First-principles data

Mo3Co8Al (space group R3m) | PET-OMat-S (machine-learned potential) | atomic volume 11.9 Å3/atom
LaCo2As2 (space group I4/mmm), +3% (001) biaxial strain | PBEsol | atomic volume 17.0 Å3/atom; vs observed: unstrained LaCo2As2 (I4/mmm): volume = 17.21 Å³/atom (298 K, diffraction)
Zr3CN2 (space group P-3m1), -2% biaxial strain in the (0001) plane | SevenNet-0 (machine-learned potential) | atomic volume 12.3 Å3/atom
PbSnNb2O6 (space group P4/mmm), +1.6% (100) biaxial strain | PBEsol | atomic volume 13.4 Å3/atom
FeSi-type manganese silicide, +3% (111) biaxial strain | PBE | atomic volume 12.0 Å3/atom; vs observed: unstrained MnSi (P213): volume = 11.82 Å³/atom (diffraction)
Ti5MoIr6 (space group Pm) | PBEsol | atomic volume 14.7 Å3/atom
RbAgAu6S4 (space group Cm), +1% [010] uniaxial strain | PET-OMat-S (machine-learned potential) | atomic volume 27.6 Å3/atom
Li2AuGa (space group F-43m) | PBE | atomic volume 15.1 Å3/atom; vs observed: volume = 14.81 Å³/atom (diffraction)
BiPbGeTaO6 (space group F-43m) | PBE | atomic volume 15.6 Å3/atom
Mn2AsCl (space group P4mm), +1.2% biaxial strain in the (001) plane | rev-vdW-DF2 | atomic volume 20.5 Å3/atom
MnP-type nickel monogermanide, +2% (010) biaxial strain | PET-OMAD-S (machine-learned potential) | atomic volume 13.2 Å3/atom; vs observed: unstrained NiGe (Pnma): volume = 13.40 Å³/atom (diffraction)
2H-copper(I) gallium oxide, +3% (0001) biaxial strain | PET-OMAD-S+D3(BJ) (machine-learned potential) | atomic volume 11.2 Å3/atom; vs observed: unstrained CuGaO2 (R-3m): volume = 11.32 Å³/atom (diffraction)
L12 TaIr3 (space group Pm-3m) | r2SCAN | atomic volume 14.9 Å3/atom; vs observed: volume = 14.70 Å³/atom (diffraction)
PbSnS3 (space group R3m) | LDA | atomic volume 22.5 Å3/atom
La3Co13B2 (space group P6/mmm) | PBE | atomic volume 13.5 Å3/atom
ordered Ga0.5Al0.5P (space group Cm), +2.4% [010] uniaxial strain | PBEsol+D3 | atomic volume 20.6 Å3/atom